Formula	Space group	System	Theory	Remark	Result	experiment
Sc2In2AlN5 (scandium indium aluminum nitride)	R-3m	-	PET-OMAD-S (machine-learned potential)	-	lowest Γ-point phonon frequency excluding acoustic modes (imaginary reported as negative) 90.77 cm^-1; lattice thermal conductivity at 300 K, averaged over x, y and z 7.437 W/(m K); 300 K lattice thermal conductivity (LTC) transverse to the c axis 8.032 W/(m K); phonon thermal conductivity along the c-axis at 300 K 6.248 W/(m K); average κL at 300 K (isotopically pure) 7.443 W/(m K)	-
zinc-blende ZnSe	-	-	r2SCAN+D3(BJ)-ATM	-	average electronic part of the relative permittivity 6.393; direction-averaged n(0) 2.529; birefringence (ne − no) 0.000	electronic permittivity 5.9, refractive index 2.44 (at 2300 nm)
In4TeSe2S	Cm	-	HSE06+D3(BJ)	-	electron effective mass 0.13 m_e	-
Ca2ScRuO6 (calcium scandium ruthenium oxide)	Fm-3m	-	LDA	not the ground state	magnetic moment per atom 0.11 μ_B/atom	-
GeSi6C7	I-4m2	-	PBEsol	-	average volume per atom 10.5 Å³ per atom	-
AlAsO4	F-43m	-	PBEsol	-	longitudinal wave velocity of the polycrystalline aggregate 8.117 km s⁻¹; vt (polycrystal) 3.691 km s⁻¹; Debye temperature ΘD from the average sound velocity 454.3 K	-
Sr2AsCl	R-3m	+3% biaxial strain in the (0001) plane	PBEsol	without LO-TO splitting	top zone-centre optical mode 153 cm^-1	-
beta-TaNO	P21/c	+1.6% biaxial strain in the (010) plane, other dimensions held	SG4	-	average electronic part of the relative permittivity 8.802; direction-averaged n(0) 2.967	-